compound; space group; case; method; remark; result; measured
intermetallic NbW2Mo; Fm-3m; -; MACE-MPA-0 (machine-learned potential); -; ΔE_f -0.04 eV/atom; -
zirconium niobium carbide (ZrNb2C2); -; thin film exposing the (100) face, thickness ≈ 10 Å, indices referred to the ordered cell, B substituted for the outermost C; PBEsol; -; "average nearest-neighbour interatomic distance 2.184 Å; vertical distance between the top and bottom atoms 8.445 Å; distance from a substituted site to the nearest host atom in the film 2.184 Å"; -
zirconium nickel sulfide (Zr4NiS8); C2/m; -; PBEsol+DMFT; -; "long-time d-shell moment in the paramagnet (maximum over sites) 0.462 μB; largest instantaneous d-electron local moment 1.055 μB"; -
LaY3LuP5; Cm; -; MACE-MPA-0 (machine-learned potential); -; B_0 87 GPa; -
(110)-oriented intermetallic Pd8In surface; I4/mmm; t_film = 11.8 Å; LDA; -; calculated VBM–CBM gap 0.00 eV; -
zirconium gold germanide (ZrAuGe2); P4/nmm; (101) surface plane, t_film = 14.4 Å; HSE06; doubtful: it includes the strain energy of another functional's geometry; surface energy per unit area 1.37 J/m2; -
scandium cobalt indium germanide (Sc3CoIn3Ge2); P-62m; (10-10) surface plane, t_film = 6.1 Å; LDA; -; calculated VBM–CBM gap 0.00 eV; -
Fe4Zn3; I4/mmm; -; WC; -; total magnetic moment per atom 1.19 μ_B/atom; -
chalcopyrite ZnSiAs2; I-42d; -; HISS; -; "calculated widest DOS gap near the Fermi level E_F 2.042 eV; calculated energy gap between occupied and unoccupied states 2.042 eV"; band gap 1.74 eV (experimental pseudodirect gap quoted from Landolt-Börnstein)
calcium copper arsenide (CaCu8As4); I4/m; -; r²SCAN; -; density of states N(E) averaged over approximately E_F ± 0.4 eV 0.296 states/eV per atom; -
(0001)-oriented intermetallic Rh7Pt2 surface; P-31m; t_film = 6.6 Å; mBEEF; doubtful: it includes the strain energy of another functional's geometry; surface energy per unit area 2.20 J/m2; -
copper tin antimonide (CuSnSb); P3m1; (11-20) surface plane, t_film = 6.1 Å; PBEsol; -; surface energy per unit area 0.58 J/m2; -
(101)-oriented tetragonal BaFe2As2 surface; I4/mmm; t_film = 3.7 Å; PBEsol; -; surface energy per unit area 1.10 J/m2; -
intermetallic SrMg6In6; C2/m; -; r²SCAN; -; "a 12.17 Å; unit cell dimension b 9.849 Å; c-axis length 6.163 Å"; -
Sn2Pt2S3Se5; P3m1; neutral missing tin atom (VSn) (site 2 of 2), 48-atom supercell; r²SCAN+rVV10; -; calculated energy gap between occupied and unoccupied states 0.000 eV; -
In4Ga3P6As; Imm2; antimony incorporated on the phosphorus sublattice (SbP) (site 6 of 6), site fraction 1/12; PBEsol; -; substitution energy 0.68 eV; -